Computed values

PBEsol gives monoclinic YScC (P2/m, monoclinic) (+2.4% axial strain in the [010] direction) a calculated band gap of 0.00 eV. vdW-DF predicts that monoclinic scandium arsenate (ScAsO₄) (P2/c, monoclinic) has a hole mass (harmonic mean over directions) of 2.843 m_e. PET-MAD-S 1.6 (machine-learned potential) predicts that rhombohedral SrNiBr₆ (R3̄m, rhombohedral) has a bulk modulus of 17 GPa. PBEsol gives Lu2C3N6 (R-3c) (-0.8% uniaxial strain along [1-100]) a volume of 15.0 Å³ per atom. Experimentally, unstrained Lu2C3N6 (R-3c) has a volume of 15.13 Å³/atom (293 K, diffraction). EV93 predicts that orthorhombic CsBeBr₂Cl (Cmc2₁, orthorhombic) has a mean electron effective mass of 0.42 electron masses. SOGGA predicts that chalcopyrite MgSiN2 (I-42d) has a volume of 10.6 Å³ per atom. r2SCAN predicts that tetragonal LaScP (I4/mmm, tetragonal) has a bulk modulus of 75 GPa. r2SCAN predicts that rhombohedral InGa₄Sb₅ (R3m, rhombohedral) has a lowest optical phonon at the zone centre (negative if imaginary) of 30.54 cm⁻¹. LDA gives monoclinic SrIn₂I₄ (C2/m, monoclinic) (-0.8% (010) biaxial strain) a calculated band gap of 2.05 eV. optB86b-vdW predicts that rhombohedral Li₂ReCl₆ (R3̄, rhombohedral) has a largest spin moment on one atom of 2.334 μB. vdW-DF-C09 predicts that Al3NPAs (Imm2) (+1% uniaxial strain along [010]) has a volume of 17.5 Å³ per atom. MS-B86bl predicts that cubic PdGaSn (F4̄3m, cubic) (lattice fixed to that of PdAlSn) has a density of states within about 0.2 eV of the Fermi level of 0.321 states/eV per atom and a mean Fermi velocity of 10.73 10⁵ m/s. LDA predicts that tetragonal WRh₂Al (P4/mmm, tetragonal) (remark: without LO-TO splitting) has a highest zone-center phonon frequency of 359 cm⁻¹. HSE06 gives hexagonal GdCuO₂ (P6₃/mmc, hexagonal) (external pressure of 1.5 GPa) a volume of 15.9 Å³ per atom. HISS gives tetragonal MoRh (P4/mmm, tetragonal) a calculated band gap of 0.00 eV. Experimentally, MoRh (phase not stated) has a band gap of 0 eV (a metal, no gap). DD-r2SCANH predicts that Cu2CdSiS4 (Pmn21) (at 2.5 GPa) has a calculated band gap of 2.65 eV. Experiment gives Cu2CdSiS4 (wurtz-stannite, Pmn21) at ambient pressure a band gap of 2.45 eV (300 K, indirect).